First-principles data

crystal  symmetry  theory  cell volume per atom [Å3/atom]  expt.
rock-salt SrO  Fm-3m  GGA-PBEsol  16.8  volume 14.99 Å³/atom (diffraction)